Simulation summary

When In3Cu5O4 (Cm) (at 1.5 GPa) is calculated with r²SCAN (remark: doubtful), the near-Fermi-level density of states (DOS, window half-width ≈ 0.4 eV) is 0.179 states/eV per atom.
When Ag2Cu3NiSn2 (Amm2) (-1% biaxial strain in the (001) plane) is calculated with LAK, the near-Fermi-level density of states (DOS, window half-width ≈ 0.2 eV) is 0.362 states/eV per atom.
We ran GGA-PBEsol on W₅Mo₂N₇ (P6̄m2) (at 6 gigapascals) and found that its mean atomic volume is 10 Å³ per atom.
We ran HSE06@PBE on ordered Ga₀.₄Al₀.₆Sb (Cm) (-4.5% (001) biaxial strain) and found that its calculated minimum direct energy gap is 1.378 eV.
When Pt₆GeAl (P4/mmm) (at 1.5 gigapascals) is calculated with PET-OMat-S (machine-learned potential), the mean atomic volume is 15 Å³ per atom.
We ran LDA on ordered Zr₀.₅Hf₀.₂₅Ti₀.₂₅O₂ (P1) (+0.5% (100) biaxial strain) and found that its maximum first-shell bond length around zirconium is 2.232 Å and its strain along the (100) plane normal is -0.346 %.
Experiment gives GeO2 (P42/mnm) a C44 of 161.5 GPa (rutile structure, 298 K), a Poisson's ratio of 0.26 (tetragonal, isotropic average), a longitudinal speed of sound of 8.56 km/s (rutile, 293 K, Hill average of single-crystal elastic constants, ultrasonic pulse), a transverse speed of sound of 4.9 km/s (rutile, 298 K) and a Debye temperature of 870 K (tetragonal). We ran rigid-ion Morse (force field) on rutile GeO₂ and found that its elastic stiffness coefficient c44 is 168.9 GPa, its ν (Hill average) is 0.256, its polycrystalline longitudinal elastic wave velocity vl is 9.015 km s⁻¹, its transverse acoustic velocity vT in polycrystalline form is 5.164 km s⁻¹ and its elastic Debye temperature θD is 809.2 K.
We ran GGA-PBE on Sc₂YAl₂N₅ (R3̄m) and found that its orientationally averaged effective hole mass (harmonic average) is 0.442 m0.
When h-BN (biaxially strained by +1% in the (0001) plane, cell otherwise fixed) is calculated with optB88-vdW, the strain energy Es is 5.919 meV atom⁻¹ and the ⟨σ∥⟩ (tension positive) is 10.05 GPa.
We ran HSE03 on Rb₄MoS₄ (P4̄3m) and found that its total magnetic moment per atom is 0.2 Bohr magnetons per atom.
When NbNiAl₂ (I4̄m2) (under uniaxial strain of -1% in the [100] direction) is calculated with MACE-MPA-0 (machine-learned potential), the mean atomic volume is 15 Å³ per atom.
When AgBiSe2 (R-3m) is measured, the volume is 24.77 Å³/atom (diffraction). We ran GGA-PBE on rhombohedral AgBiSe₂ (R3̄m) and found that its mean atomic volume is 25 Å³ per atom.
When In₃Al₄P₃As₄ (R3m) is calculated with LDA, the conduction-band effective mass is 0.08 m0.
We ran PBE+D3(BJ) on HfSSe (P3̄m1) (P3̄m1 ordered phase, 12% dissimilar pairs) and found that its formation energy is -1.5 eV per atom.
We ran r²SCAN on SnSi₅Ge₆ (Pm) (under uniaxial strain of +0.8% in the [100] direction) and found that its maximum first-shell bond length around silicon is 2.464 Å and its mean lateral strain ε_lat is -0.150 %.
When CdSnCl4 (C2/m) (on the lattice of PbSnCl4) is calculated with rev-vdW-DF2, the conduction-band effective mass is 0.92 m0.
We ran PET-OMat-S (machine-learned potential) on WMo₂N₃ (P6₃/mmc) (-1.6% (0001) biaxial strain) and found that its mean atomic volume is 10 Å³ per atom.
We ran r²SCAN on Li₂GeMoO₆ (R3̄) (at 2 gigapascals) and found that its mean atomic volume is 9 Å³ per atom.
We ran GGA-PBEsol on a sheet of WMoS2Se2 and found that its lattice parameter a is 3.210 Å, its b-axis length is 5.547 Å, its average distance from each atom to its closest neighbor is 2.433 Å and its thickness between the outermost atoms is 3.373 Å.
When Mn₂NiZnAl₄ (Pmmm) (biaxially strained by -4.5% in the (001) plane, cell otherwise fixed) is calculated with GGA-PBE, the average distance from each atom to its closest neighbor is 2.522 Å, the minimum distance from Mn to its nearest neighbors is 2.501 Å and the maximum first-shell bond length around manganese is 2.682 Å.
We ran LDA on Li2AgSb (Fm-3m) (remark: doubtful: differences from other cells or methods may come from unequal k-meshes, smearings or other settings; without LO-TO splitting) and found that its highest-frequency Γ mode without LO–TO splitting is 333 1/cm.
In experiments on PbHfO3 (Pbam), the volume is 14.10 Å³/atom (100 K, diffraction). When PbHfO₃ (P4mm) is calculated with GGA-PBEsol, the mean atomic volume is 14 Å³ per atom.
We ran GGA-PBE on Co3In2 (R-3m) and found that its total magnetic moment per atom is 0.7 Bohr magnetons per atom.
When a sheet of TaWSe4 (+0.75% biaxial strain in its plane) is calculated with GGA-PBE, the calculated energy gap is 0.0 eV.
Measurements on Ca3NP (Pm-3m) find a volume of 21.16 Å³/atom (diffraction). We ran GGA-PBEsol on cubic antiperovskite Ca₃NP and found that its mean atomic volume is 20 Å³ per atom.
When KO₃Br (R3m) (+3% shear, axes [0001] and [112̄0]) is calculated with GGA-PBEsol, the orientationally averaged effective hole mass (harmonic average) is 1.363 m0, the strain energy Es is 0.810 meV atom⁻¹ and the τ_shear is 0.481 GPa.
We ran PBE+D3(BJ) on ordered Mg₀.₅Zn₀.₅O (Pmma) (biaxially strained by +2% in the (100) plane, cell otherwise fixed) and found that its wavenumber of the lowest-lying optical phonon at the Brillouin zone centre (negative if imaginary) is 80.67 1/cm and its average high-frequency dielectric constant is 3.823.
We ran rev-vdW-DF2 on ordered Sn₀.₅Ge₀.₅Se (Pmn2₁) (biaxially strained by +1.6% in the (010) plane, cell otherwise fixed) and found that its average distance from each atom to its closest neighbor is 2.685 Å, its minimum distance from Ge to its nearest neighbors is 2.583 Å and its maximum first-shell bond length around germanium is 2.655 Å.
We ran GGA-PBEsol on cubic RbPbI3 (Pm-3m) and found that its calculated energy gap is 1.2 eV.
When In₃Ga₂AlP₆ (Cm) (+0.75% (001) biaxial strain) is calculated with LDA, the calculated energy gap is 1.0 eV.
We ran GFN1-xTB (tight binding) on Al₃PAs₂ (I4̄m2) (under uniaxial strain of +1.5% in the [100] direction) and found that its strain energy Es is 1.264 meV atom⁻¹ and its uniaxial stress σ (positive in tension) is 1.232 GPa.
When Y2GaN3 (I4/mmm) is calculated with GGA-PBE, the calculated energy gap is 0.7 eV.